Pd2LuSb [Fm-3m] | mBEEF | formation energy per atom: -0.95 eV atom⁻¹
LaMgNO [Pca2_1] | OFR2 | atomic volume: 15.4 Å^3/atom
In3Al5As3Sb5 [R3m] | r²SCAN0+SOC | atomic volume: 28.5 Å^3/atom
AlFe2 [P-3m1] | LDA | incompressibility: 184 GPa
InGa4NAs4 [R3m] | PET-MAD-S 1.6 (machine-learned potential) | incompressibility: 72 GPa
Cu2BeGeS4 [I-4] | PBEsol | direction-averaged hole mass m_h (harmonic mean): 0.433 m_e | median energy of optical transitions: 4.690 eV
WVNbTaTe8 [Cm] | r²SCAN | calculated bandgap: 0.00 eV
CdRbSbCl6 [P312], -1.2% equibiaxial strain in (0001) | HSE06 | atomic volume: 33.4 Å^3/atom
ZrTa3Si3Ge [Pm] | revTPSS | calculated bandgap: 0.00 eV
Ni5GaSi [P4/mmm] | WC | DOS near E_F (about ±0.2 eV): 0.959 states/eV per atom
Sc2AsTe [R-3m], +3% uniaxial strain along [11-20] | CHGNet 0.3.0 (machine-learned potential) | atomic volume: 23.4 Å^3/atom
Al4Ni2IrRu [Pmm2] | r²SCAN | atomic volume: 12.6 Å^3/atom
delafossite CuGaO2 [R-3m], +0.75% uniaxial strain along [11-20] | AM05 (remark: doubtful) | direction-averaged hole mass m_h (harmonic mean): 1.076 m_e
Ag2MgGeS4 [I-42m] | AM05 | formation energy per atom: -0.47 eV atom⁻¹
Sn2CuNiPd4 [Pmmm] | HISS | Θ_D (elastic): 300.1 K
Ga3Se2S [P3m1], +0.75% equibiaxial strain in (0001) | PBEsol+D3(BJ) | atomic volume: 22.4 Å^3/atom
BiSnIn [P-43m], cell parameters taken from AuSnBi | LDA | calculated bandgap: 0.00 eV
NiBiO3 [R3m], cell parameters taken from BiFeO3 | optB88-vdW | DOS near E_F (about ±0.2 eV): 0.554 states/eV per atom | spin polarisation in the vicinity of the Fermi level: -26.67 % | largest local spin magnetic moment μ_spin: 0.286 Bohr magnetons; vs expt.: unstrained NiBiO3 (P-1): ordered moment 1.76 μB (for Ni, 5 K, neutron powder diffraction)
AlB2-type CrB2, +2% equibiaxial strain in (0001) | PBEsol | strain along the (0001) plane normal: -3.288 %
CeLi3Sb2 [P-3m1] | PBEsol | net magnetic moment μ: 0.16 μ_B/atom
C14H4S12 [P-1], +2% uniaxial strain along [010] | rVV10 | effective mass of electrons: 2.52 m_e
ordered GaP0.4As0.6 [I-4m2] | HSE06 | calculated bandgap: 1.91 eV; vs expt.: GaP0.4As0.6 (alloy, F-43m): band gap 1.91 eV (300 K)
CuNaI6 [P-1], cell parameters taken from NaAuI6 | r²SCAN | G_H: 3.28 GPa | modulus of elasticity (Hill average): 8.16 GPa | VRH Poisson's ratio: 0.245 | polycrystalline longitudinal sound velocity: 1.577 km s⁻¹ | aggregate shear-wave velocity V_S: 0.917 km s⁻¹
PbH4 [C2/c], at 2 gigapascals | optB88-vdW | atomic volume: 12.9 Å^3/atom